Q: What does r2SCAN give for Ti7C6N (C2/m)?
A: The formation energy per atom is -1.14 eV atom⁻¹.

Q: What does r2SCAN give for Ba6Ag5 (Immm)?
A: The formation energy per atom is -0.20 eV atom⁻¹.

Task: estimate the r2SCAN result for HfTiN2 (P63/mmc).
Answer: formation energy per atom -1.82 eV atom⁻¹

Q: What does r2SCAN give for Mn3Co2As5 (P6_3/mmc)?
A: The formation energy per atom is -0.34 eV atom⁻¹.

Task: estimate the r²SCAN+U result for rhombohedral LaFeO3.
Answer: formation energy per atom -2.84 eV atom⁻¹
Experiment gives LaFeO3 (Pnma) a formation enthalpy of -1351 kJ/mol (compiled experimental thermochemistry).

Task: estimate the r2SCAN result for BaSrCu2 (Pmmn).
Answer: formation energy per atom -0.01 eV atom⁻¹

Q: What does r2SCAN give for Ti5Ni16 (P-6m2) (spin polarization neglected)?
A: The formation energy per atom is -0.41 eV atom⁻¹.

Task: estimate the r2SCAN result for MgFe2Ir4Be (I4_1/amd).
Answer: formation energy per atom -0.33 eV atom⁻¹

Q: What does r²SCAN+rVV10 give for Cs2Pd9Pt4Rh2Te30 (P-31m)?
A: The formation energy per atom is -0.44 eV atom⁻¹.

Q: What does HSE06 give for AgGaV2O7 (P21/c)?
A: The formation energy per atom is -1.97 eV atom⁻¹.

Task: estimate the r²SCAN+rVV10 result for Tl2Mg5Te8 (I-4m2).
Answer: formation energy per atom -0.69 eV atom⁻¹

Q: What does r2SCAN give for Nb2C (Pnma)?
A: The formation energy per atom is -0.59 eV atom⁻¹.
Experiment gives Nb2C (Co2N type) a formation enthalpy of -44.5 kcal/mol (298 K).

Q: What does r²SCANh give for K2HgSe (Fm-3m)?
A: The formation energy per atom is -0.94 eV atom⁻¹.

Q: What does r2SCAN give for pyrite-type SiO2 (Pa-3)?
A: The formation energy per atom is -2.48 eV atom⁻¹.
When SiO2 (alpha, P3121) is measured, the formation enthalpy is -910.94 kJ/mol (298 K).

Q: What does r²SCANh give for NaBiNiWO6 (Pc)?
A: The formation energy per atom is -1.85 eV atom⁻¹.

Task: estimate the r2SCAN result for Mg2TiSnO6 (R-3).
Answer: formation energy per atom -2.77 eV atom⁻¹